When zinc-blende InN (biaxially strained by -2% in the (001) plane) is calculated with GFN1-xTB (tight binding), the volume is 17.1 Å^3/atom. In the lab, unstrained InN (P63mc) shows a volume of 15.39 Å³/atom (diffraction). We ran GGA-PBE on K2OsCl5Br (I4mm) (-1.5% biaxial strain in the (001) plane) and found that its volume is 28.1 Å^3/atom.